Calculated properties

HSE06 gives ordered Mg0.5Cd0.5Te (space group R3m, #160) (biaxial ε∥ = +0.75%, (0001) plane) a calculated minimum direct energy gap of 2.147 eV.
PBE+D3(BJ) predicts that Ca1 Cu2 O2 (space group I41/amd, #141) ((001) biaxial strain, ε∥ = +2%, ε⊥ = 0) has a calculated minimum direct energy gap of 1.672 eV.
PBE predicts that KBa4Sb3O (space group I4/mcm) (-2.25% biaxial strain in the (010) plane, other dimensions held) has a calculated minimum direct energy gap of 1.065 eV.
r²SCAN+D3(BJ) gives ordered Ge1.5Si1.5N4 (space group C2, #5) (biaxial ε∥ = -1.5%, (001) plane) a calculated minimum direct energy gap of 3.791 eV.
Experimentally, Ba0.5Sr0.5TiO3 (alloy, Pm-3m) has a smallest direct gap of 3.96 eV (film, optical transmittance). PBE predicts that ordered Ba0.5Sr0.5TiO3 (space group Fm-3m, #225) (-0.8% [001] uniaxial strain) has a calculated minimum direct energy gap of 1.784 eV.
PBE gives Ba2 S4 Zr1 (space group I4/mmm, #139) a calculated minimum direct energy gap of 0.688 eV.
In experiments on In0.75Ga0.25P (P63mc), the band gap is 1.6 eV (nanostructure, 10 K, photoluminescence assigned to band-to-band emission). HSE06@PBE predicts that ordered In0.75Ga0.25P (space group Cm, #8) (biaxial ε∥ = +1.5%, (001) plane) has a calculated minimum direct energy gap of 0.999 eV.
Experiment gives Ga0.8Al0.2As (alloy, F-43m) a band gap of 1.76 eV (film, low temperature, -400 mV bias, photocurrent onset). LDA predicts that ordered Ga0.8Al0.2As (space group I-4m2, #119) has a calculated minimum direct energy gap of 0.699 eV.
HSE06@PBE gives ordered W0.25Mo0.75Se2 (space group Pmm2, #25) (+2.25% axial strain along [100] at fixed cross-section) a calculated minimum direct energy gap of 1.602 eV.
GW (G0W0@PBE) predicts that B1 Ga1 N1 P1 (space group P3m1, #156) (at 5 GPa) has a calculated minimum direct energy gap of 1.479 eV.
PBEsol gives a sheet of In1 Se1 (+1.6% in-plane uniaxial strain perpendicular to the shortest lattice vector, other dimensions fixed) a calculated minimum direct energy gap of 1.603 eV.
Experiment gives SnO2 (P42/mnm) a band gap of 3.5 eV (n-type electrode). LDA (VWN) gives anatase-type SnO2 (space group I41/amd) a calculated minimum direct energy gap of 1.803 eV.